First-principles data

Al3InSb4 (#215) / LDA / reciprocal of the direction-averaged inverse hole effective mass: 0.152 m_e / energy relative to the composition-weighted average of AlSb and InSb in their F-43m forms: 5.420 meV/atom
zinc telluride, at 4.5 GPa / PBEsol / unit cell dimension a: 5.920 Å / density ρ: 6.178 g cm⁻³ / average nearest-neighbor distance: 2.563 Å / min. Te–1NN distance: 2.563 Å / longest Te–X distance (X = first-shell neighbor): 2.563 Å / volumetric change: -7.164 %; vs experiment: ZnTe (F-43m) at ambient pressure: density = 5.72 g/cm³; ZnTe (zincblende, F-43m) at ambient pressure: a = 6.101 Å (298 K)
dilithium oxide (#225) / GW (G0W0 from PBEsol) / computed lowest direct bandgap: 7.920 eV
B1 barium monoselenide, under biaxial strain of +0.75% in the (001) plane / PBEsol / G_VRH: 22.62 GPa / Young's modulus E in the Hill approximation: 56.62 GPa / strain-induced change in total energy: 1.013 meV/atom / mean in-plane normal stress in the tension-positive convention: 0.733 GPa / isotropic Poisson ratio (VRH): 0.252
TiHfCN (#123) / MACE-MPA-0 (machine-learned potential) / G_VRH: 192.1 GPa / Young's modulus E in the Hill approximation: 467.4 GPa / elastic tensor component C11: 545.2 GPa / elastic tensor component C12: 177.2 GPa / elastic tensor component C13: 114.1 GPa / elastic tensor component C33: 573.1 GPa
CaMg3S4 (Pm-3m) / PBEsol / reciprocal of the direction-averaged inverse hole effective mass: 0.453 m_e / ω_max(Γ) of the simulation cell: 359.0 cm^-1 / energy relative to the composition-weighted average of CaS and MgS in their Fm-3m forms: 59.58 meV/atom
Hf2TiC3 (P-3m1) / PET-OMAD-S (machine-learned potential) / G_VRH: 167.8 GPa / Young's modulus E in the Hill approximation: 404.9 GPa / elastic tensor component C11: 449.4 GPa / elastic tensor component C12: 118.6 GPa / elastic tensor component C13: 126.8 GPa / elastic tensor component C33: 424.9 GPa
moissanite-6H (carborundum), +0.8% uniaxial strain parallel to [0001] / PBE0@PBE / computed bandgap: 3.53 eV; vs experiment: unstrained SiC (6H, P63mc): band gap = 3.0 eV (300 K)
B3 zinc monoxide, under biaxial strain of +0.75% in the (001) plane / optB88-vdW / atomic volume: 12.2 Å3/atom; vs experiment: unstrained ZnO (P63mc): volume = 11.80 Å³/atom (diffraction)
TiSiC2 (#156), uniaxially strained by +2.25% along [11-20], zero transverse strain / r2SCAN (remark: doubtful: the k-points may have missed a band edge, or a crossing of bands) / electron effective mass: 0.32 m_e
TiWRuCu (#99) / PET-OMAD-S (machine-learned potential) / elastic tensor component C44: 116.3 GPa / isotropic Poisson ratio (VRH): 0.340 / longitudinal wave velocity of the polycrystalline aggregate: 5.162 km s⁻¹ / S-wave velocity of the polycrystalline material: 2.541 km s⁻¹ / Debye characteristic temperature from elastic data: 351.8 K
TaSiAs (#129) / PBE / atomic volume: 16.4 Å3/atom; vs experiment: volume = 16.03 Å³/atom (diffraction)